DFT results

We ran PBEsol on Sr2Ca2NiCo3 (space group Pmm2) (1 + 1 superlattice) and found that its average distance d_avg from Sr to the 7 nearest atoms is 3.141 angstrom.
When Co2TiAs2 (space group P-3m1, #164) is calculated with SevenNet-l3i5 (machine-learned potential), the V/N is 14.8 Å^3/atom.
When delafossite CuGaO2 (space group R-3m) is calculated with HSE06, the m_h* (harmonic average over directions) is 2.313 m0.
When Rb3Cs3TeSe5 (space group P31m, #157) (m/n superlattice, m = 1, n = 1) is calculated with mBJ (remark: doubtful), the electron effective mass m* is 0.43 m0.
When Sn2Pd5Ag5 (space group Pmmm, #47) (m/n superlattice, m = 1, n = 1) is calculated with r2SCAN, the V/N is 16.8 Å^3/atom.
When Cr2B3 (space group Cmcm, #63) is calculated with PBEsol, the V/N is 7.7 Å^3/atom. As measured, it has a volume of 8.10 Å³/atom (diffraction).
We ran PET-OMat-S+D3(BJ) (machine-learned potential) on TiCl2I2 (space group Cmmm, #65) and found that its heat of formation is -1.40 eV per atom.
We ran PBEsol on GdKSeS (space group P2/m, #10) and found that its mass per unit volume is 4.691 g/cm³, its mean nearest-neighbour distance is 2.899 angstrom, its unit cell dimension a is 7.129 angstrom, its unit-cell edge length b is 4.117 angstrom, its c-axis lattice parameter is 7.787 angstrom and its lattice parameter β (conventional cell) is 107.8 °.
We ran G0W0+BSE on Al2SeSBr2 (space group Pm, #6) and found that its median of the energy distribution of optical transitions is 8.221 eV.
We ran PBEsol on LiMgYAg (space group Pmm2) (4 + 4 superlattice) and found that its V/N is 21.0 Å^3/atom.
When FeMn3Nb4 (space group Pmmm, #47) is calculated with PBEsol, the unit cell dimension a is 3.032 angstrom, the unit-cell edge length b is 4.278 angstrom, the c-axis lattice parameter is 8.532 angstrom, the mass per unit volume is 8.888 g/cm³, the mean nearest-neighbour distance is 2.612 angstrom and the average distance d_avg from Nb to the 8 nearest atoms is 2.619 angstrom.
We ran LAK on a sheet of InGaSSe2 (remark: doubtful) and found that its valence band maximum below the vacuum level is 4.82 eV.
When Ni2Ta3 (space group I4/mmm, #139) is calculated with EAM (force field), the V/N is 15.1 Å^3/atom.
When MoWAl10 (space group P312) (1 + 1 superlattice) is calculated with r2SCAN, the heat of formation is -0.23 eV per atom.
We ran PBEsol on Cu4Ge2TeSSe4 (space group Cm, #8) (m/n superlattice, m = 2, n = 2) and found that its power reflection coefficient at 589 nm is 35.15 %, its real refractive index (589 nm) is 3.247, its extinction coefficient κ (λ = 589 nm) is 1.411, its real refractive index (193 nm) is 2.108 and its extinction coefficient κ (λ = 193 nm) is 2.002.
We ran r2SCAN on Bi2NbTaTi2 (space group P21/m, #11) (m/n superlattice, m = 2, n = 2) and found that its V/N is 19.7 Å^3/atom.
We ran r2SCAN+SOC on Ba2Ca2Mg3Cd (space group Cmm2) (2 + 2 superlattice) and found that its density of states N(E) averaged over approximately E_F ± 0.4 eV is 0.845 states/eV per atom.
We ran PET-OMat-S (machine-learned potential) on ZnSiSbAs (space group Pc, #7) (m/n superlattice, m = 2, n = 2) and found that its arithmetic mean of the Voigt and Reuss shear moduli is 32.99 GPa, its E_VRH is 82.66 GPa, its polycrystalline Poisson's ratio ν (Hill average) is 0.253, its polycrystalline P-wave velocity is 4.560 km s⁻¹, its polycrystalline shear wave velocity is 2.623 km s⁻¹ and its θ_D^el is 296.1 K.
We ran TASK on Ba4ZnCd (space group P4/nmm) (2 + 2 superlattice) and found that its calculated VBM–CBM gap is 0.00 eV.
When WMoB (space group P4/mbm, #127) (m/n superlattice, m = 1, n = 1) is calculated with PET-OMAD-S (machine-learned potential), the arithmetic mean of the Voigt and Reuss shear moduli is 149.0 GPa, the E_VRH is 382.4 GPa, the polycrystalline Poisson's ratio ν (Hill average) is 0.283, the polycrystalline P-wave velocity is 6.074 km s⁻¹, the polycrystalline shear wave velocity is 3.342 km s⁻¹ and the θ_D^el is 483.7 K.
We ran HSE06+D3(BJ) on VHfSe2S2 (space group P3m1, #156) (m/n superlattice, m = 4, n = 4) and found that its calculated VBM–CBM gap is 0.00 eV.
When InBiO3 (space group P63/mmc, #194) is calculated with GW (G0W0@PBEsol), the calculated VBM–CBM gap is 1.85 eV.
We ran MACE-MPA-0+D3(BJ) (machine-learned potential) on WZ InP and found that its V/N is 25.9 Å^3/atom. Measurements on InP (F-43m) find a volume of 25.03 Å³/atom (diffraction).
When BiSc2Sb (space group P3m1, #156) (m/n superlattice, m = 4, n = 4) is calculated with vdW-DF-cx (remark: doubtful: differences from other cells or methods may come from unequal k-meshes, smearings or other settings), the density of states N(E) averaged over approximately E_F ± 0.4 eV is 0.273 states/eV per atom.
We ran HSE06 on SnGeS4 (space group I-4) (1 + 1 superlattice) and found that its calculated VBM–CBM gap is 3.40 eV.
When Pt2TiZrSi4 (space group Amm2, #38) (m/n superlattice, m = 1, n = 1) is calculated with r2SCAN+SOC, the V/N is 15.9 Å^3/atom.
We ran r2SCAN on BaCaSi4 (space group P6/mmm) (2 + 2 superlattice) and found that its density of states N(E) averaged over approximately E_F ± 0.4 eV is 0.473 states/eV per atom.
We ran mTASK on VCaSrO3 (space group P2/m, #10) (m/n superlattice, m = 1, n = 1) (remark: not the ground state) and found that its net magnetic moment μ is 0.50 Bohr magnetons per atom.
We ran WC on LaYMgAl (space group P4mm) and found that its density of states N(E) averaged over approximately E_F ± 0.4 eV is 0.816 states/eV per atom.
We ran HSE06 on Sc4CuAuZnAl (space group R3m) (1 + 1 superlattice) and found that its heat of formation is -0.50 eV per atom.
We ran HSE06 on ScSb (space group P63/mmc, #194) and found that its density of states N(E) averaged over approximately E_F ± 0.4 eV is 0.139 states/eV per atom.
We ran EV93 on ordered Hf0.5Ti0.5Cl3 (space group P-31m, #162) (remark: doubtful: the k-mesh, or the interpolation on it, may be too coarse) and found that its spin polarization ratio near the Fermi energy is 63.14 % and its largest local spin magnetic moment μ_spin is 0.549 μ_B.